Calculated properties

Formula  Symmetry  Case  measured  Method  Result
OSeSrZn  P63mc  temperature: 300  -  Boltzmann equation in PET-MAD, on a structure that the potential relaxed and DFT didn't  off-diagonal fraction κOD/κL at 300 K (phonon Boltzmann transport, MLFF) 1.41 %; fractional four-phonon scattering rate Γ4/Γ_tot of heat-carrying phonons at 300 K from the Boltzmann transport equation (BTE) using an ML interatomic potential 9.3 %; cutoff MFP giving half of the total lattice thermal conductivity at 300 K by the BTE with a machine-learned force field 19.1 nm; lattice thermal conductivity along the a axis at 300 K from the Boltzmann transport equation with a machine learning interatomic potential 5.94 W/(m·K); phononic thermal conductivity κph parallel to the crystallographic b axis at 300 K from the BTE with a machine learning potential (MLP) 5.94 W/(m·K); lattice thermal conductivity along the c axis at 300 K (BTE, MLIP) 3.50 W/(m·K)
C3Ta2V2  C2/m  -  -  Eliashberg theory (on r2SCAN's linear response, with PBEsol's spin-orbit correction)  λep⟨(ħω)²⟩ in r²SCAN, including any correction for spin–orbit coupling 888 meV²; logarithmic average phonon frequency ω_log in r2SCAN, including any spin-orbit correction 29.1 meV
Cs2GeLi2O4  P-1  (010) slab  -  r2SCAN  γ_surf 0.36 J/m2
AlN3SiSr  P21  -  -  r2SCAN  bulk modulus B0 172 GPa
Cu5Li2O14Si4  P-1  -  -  r2SCAN+U  frequency of the highest optical mode at q = 0 neglecting LO–TO splitting 1015 cm⁻¹; relative contribution of the strongest band to the total infrared intensity 13 %; integrated molar absorption coefficient of the strongest IR line 2169 km/mol per formula unit; total IR intensity per unit volume 59.74 km/mol per Å³
GeLaPd2Sb  P4/nmm  -  -  r2SCAN+rVV10  G 28 GPa; Young modulus 79 GPa
PaVO5  Pma2  temperature: 300, grain: 50  -  Boltzmann equation in the hybrid HSE06  direction-averaged lattice thermal conductivity κ_lat at 300 K from the HSE06 phonon BTE 6.83 W/(m·K); min. principal κL (300 K, BTE, HSE06) 4.79 W/(m·K); anisotropy factor κ_lat(max)/κ_lat(min) at T = 300 K from the BTE with the HSE06 hybrid functional 1.94; avg. phonon linewidth/frequency (300 K, BTE, HSE06) 2.54 %; κC/(κP + κC) at 300 K (phonon BTE, HSE06) 5.90 %; isotropically averaged κph for 50 nm grains at 300 K at the HSE06 level 4.4 W/(m·K)
zinc cyanamide  I-42d  -  band gap 4.32 eV (indirect gap)  DD-RSH-CAM with spin-orbit coupling  calculated band-gap energy 6.29 eV
Ca3O7Zr2  Cmcm  -  -  r2SCAN  ΔEf -3.48 eV/atom
TlBiS2  R-3m  -  -  strained cells' stresses (r2SCAN)  longitudinal elastic modulus (AMSET input) 77 GPa
Li2Cu7Ga3  I4/mmm  -  -  r2SCAN  ρph(300 K) along the best-conducting direction (r2SCAN) 6.42 μΩ·cm; ratio of the largest to the smallest principal resistivity calculated with r2SCAN 1.35; phonon-limited resistivity at 77 K from the Ziman formula (r2SCAN) 1.30 μΩ·cm; phonon-limited (1/ρ)(dρ/dT) at T = 300 K from r2SCAN 0.356 % per K; τ_Drude (300 K, r2SCAN) 10.9 fs; plasma energy ħω_p (r2SCAN) 7.98 eV
16H polytype of cadmium(II) iodide  P63mc  -  CdI2 (phase not stated): band gap 3.48 eV  HSE06  calculated band-gap energy 3.20 eV
HfO4Sn  P2/c  -  -  HSE06, on the structure from r2SCAN, of the electrons alone, at long wavelengths  HSE06-calculated refractive-index anisotropy Δn 0.052; HSE06 refractive index 2.004
InSbSe  P21/m  -  -  r2SCAN+rVV10  ρ_calc 5.97 g/cm³; decomposition energy ΔEd (compound minus competing phases) -9 meV per atom; atomization energy per atom 3.16 eV/atom
CuRu4Ta3  Pmmm  -  -  r2SCAN  average volume per atom 15.0 A^3/atom
Ag2In4Sc  P4/mmm  -  -  r2SCAN  electrical resistivity of a square nanowire 8 nm wide at 300 K (r2SCAN, with any SOC correction) 36.2 μΩ·cm; r2SCAN Drude scattering time τ of electrons at 300 K, including any SOC correction 11.0 fs; phonon-limited electrical resistivity at 77 K from the Ziman formula 3.44 μΩ·cm; unscreened free-carrier plasma energy (r2SCAN meta-GGA, any SOC correction included) 5.12 eV; r2SCAN phonon-limited temperature coefficient of resistivity α at 300 K with any correction for spin-orbit coupling 0.347 % per K; ratio of worst-direction to best-direction resistivity in r2SCAN, after any SOC correction 1.18
Ba2F6OTi  Cc  -  -  TASK  calculated band-gap energy 4.86 eV
monoclinic lithium metatitanate  -  -  formation enthalpy -1670 kJ/mol, or -2.885 eV/atom  r2SCAN  ΔEf -2.87 eV/atom
Ag4BaTe3  Cmcm  -  -  HSE06  calculated band-gap energy 0.59 eV
Cd3Mg2S4Te  Cmc21  temperature: 900, bands: hse06, carriers: electrons, doping: 19  -  perturbation theory (r2SCAN)  high-frequency dielectric constant used as input to AMSET 5.1
Sb4Se3  Pnma  -  -  r2SCAN+D4  ΔEf -0.13 eV/atom
VFe4Co  P4/mmm  (103) surface  -  r2SCAN  E_vac − EF 4.80 eV
CaF2  Pnma  (011) surface  CaF2 (Fm-3m): ionisation energy 11.96 eV (printed as work function, counted from valence band top)  r2SCAN+rVV10  IP 8.38 eV
GePtTe  P213  (110) slab  -  r2SCAN  γ_surf 1.04 J/m2